First-principles data

Formula, Space group, Case, Functional, Remark, Result, measured
trigonal Al3Ga3PSb5, "P3m1, trigonal", "neutral missing Ga atom (VGa) (site 2 of 3), supercell size: 36 atoms", LDA, -, calculated HOMO-LUMO gap 0.000 eV, -
cubic S, "Pm-3m, cubic", -, PET-OMat-S (machine-learned potential), -, bulk modulus K 90 GPa, "S (orthorhombic, Fddd): bulk modulus = 7.7 GPa"
Sn2Ge2Te3S3, P21, -, rVV10, -, calculated band gap 0.31 eV, -
orthorhombic BeTi, "Imma, orthorhombic", -, PBEsol, -, density of electronic states g(E) within roughly 0.4 eV on either side of the Fermi level 0.766 states/eV per atom, -
Nb3WSi8, Immm, "neutral Si vacancy (site 3 of 3), 36-atom cell", LDA, -, density of electronic states g(E) within roughly 0.4 eV on either side of the Fermi level 0.386 states/eV per atom, -
hexagonal Re7B3, "P63mc, hexagonal", "neutral missing B atom (VB), boron-rich, 40 atoms/cell", PBE, doubtful: it includes the strain energy of another functional's geometry, formation energy E_f 1.07 eV, -
ferroelectric TaLiO3, "R3c, rhombohedral", -, MACE-MPA-0 (machine-learned potential), -, atomic volume 10.9 Å^3/atom, volume = 10.56 Å³/atom (diffraction)
rhombohedral FeV, "R-3m, rhombohedral", -, PET-OMat-S (machine-learned potential), -, atomic volume 11.9 Å^3/atom, FeV (Pm-3m): volume = 12.32 Å³/atom (diffraction)
tetragonal W2B, "I4/mcm, tetragonal", "neutral N in an interstitial position (N_i), tungsten-rich, 24 atoms/cell", MACE-MPA-0 (machine-learned potential), -, formation energy E_f 1.66 eV, -
GaBP2, R3m, -, PBE, -, bulk modulus K 103 GPa, -
rhombohedral Ga2In3P2As3, "R3m, rhombohedral", -, PBE, without LO-TO splitting, highest Γ-point phonon frequency 335 cm⁻¹, -
trigonal MoWS3Te, "P3m1, trigonal", -, PBE, -, calculated largest gap near E_F 0.487 eV; calculated HOMO-LUMO gap 0.487 eV, -
tetragonal VNb2CN2, "I4/mmm, tetragonal", -, PBE+rVV10L, -, formation energy -0.92 eV/atom, -
wolframite-type ScTaO4, P2/c, "(001) surface, 5.1 Å film", HSE03, -, CBM depth below vacuum 3.54 eV, -
rhombohedral InAuSeTe (11-20), "R3m, rhombohedral", film 6.8 angstroms in thickness, PBE, -, valence band maximum below the vacuum level 4.89 eV, -
monoclinic NiRuMo (001), "C2/m, monoclinic", film 18.0 angstroms in thickness, r2SCAN, -, workfunction 4.81 eV, -